DFT results

With HSE06, we obtain for LiNaCs2Se2 (P-4m2) a calculated band gap of 3.20 eV.
With TPSS, we obtain for CsHF (C2/m) (at 3 GPa) a calculated band gap of 6.08 eV.
With GW (G0W0@HSE06), we obtain for Al2SnSe (I-42d) (+3% biaxial strain in the (110) plane, other dimensions held) a calculated band gap of 1.45 eV.
With PBEsol, we obtain for In2Ga2PSbN2 (Pm) a calculated band gap of 0.00 eV.
Calculations on chalcopyrite CdGeP2 (I-42d) (-0.5% uniaxial strain along [001]) with optB88-vdW yield a calculated band gap of 0.48 eV. When unstrained CdGeP2 (I-42d) is measured, the band gap is 1.8 eV.
Calculations on Al3PdZr2 (R-3m) (+1.5% uniaxial strain along [1-100]) with HSE06 yield a calculated band gap of 0.00 eV.
With WC, we obtain for IrRbS2 (R-3m) a calculated band gap of 1.08 eV.
Calculations on HgAg2SiSe3Te (Cm) (+1.5% biaxial strain in the (001) plane, other dimensions held) with r2SCAN yield a calculated band gap of 0.18 eV.